BiSSbTe₂ (space group R3m) by PET-MAD-S 1.6+D3(BJ) (machine-learned potential) → V/N 30.6 Å³ per atom
Ge₂O₆Ti (space group C222) by DFT-PBE → average high-frequency dielectric constant 2.973
palladium platinum selenide (PdPt₃Se₈) (space group R3̄) by MACE-MPA-0 (machine-learned potential) → bulk elastic modulus 88 GPa
B2 AlPd, (110) face, 10.8 Å film by DFT-PBEsol → electronic density of states near the Fermi level (within about 0.2 eV) 0.343 states/eV per atom
BiS₄SbSn, ultrathin sheet by DFT-PBEsol (remark: doubtful) → ionization potential (IP) 5.78 eV
In4GaAs5 (space group R3m), (11-20) surface, 8.5 Å film by DFT-PBEsol → electron affinity 4.04 eV
indium scandium nitride (InSc₂N₃) (space group P3̄m1), (101̄0) face, 11.2 Å film by DFT-PBE → average nearest-neighbor distance 2.136 Å, slab thickness between the outermost nuclei 10.16 Å, shortest interatomic distance 1.999 Å
Co-Cu compound Co₅Cu (space group Cm) by rSCAN → total magnetic moment per atom 1.48 Bohr magnetons per atom
β-MnO2 (space group P42/mnm) by DFT-PBE (remark: not the ground state) → calculated band-gap energy 0.00 eV; vs measured: band gap = 0.25 eV (pyrolusite)
titanium niobium silicide (TiNbSi₄) (space group F222) by PET-MAD-S 1.6 (machine-learned potential) → Hill shear modulus 125.8 GPa, Hill Young's modulus E_H 293.8 GPa
ZrS2 (space group Pca21), (100) surface, 12.8 Å film by DFT-HSE06 → electron affinity 2.72 eV
zirconium niobium carbide (ZrNb₃C₄) (space group R3̄m), P replacing C (next to 3 Nb and 3 Zr), 25% P by rev-vdW-DF2 → electronic density of states near the Fermi level (within about 0.4 eV) 0.416 states/eV per atom
fluorite-type Al₂Cu by DFT-PBE → V/N 16.1 Å³ per atom; vs measured: Al2Cu (I4/mcm): volume = 14.96 Å³/atom (diffraction)
graphite (C) (space group P6₃/mmc), neutral lattice vacancy (site 1 of 2), 36-atom cell by vdW-DF-cx (remark: doubtful: the moment doesn't fit the electron count, so bands are partly filled on this k-mesh) → net spin magnetisation per cell 0.613 μB, largest single-site spin moment (m_max) 0.185 μB
TiWMo2Al12 (space group P-1) by DFT-PBE → mean interatomic distance between tungsten and its 12 nearest neighbouring atoms 2.803 Å
PbI2 (space group Cmce), sheet, 1 layer by rSCAN → ionization potential (IP) 6.65 eV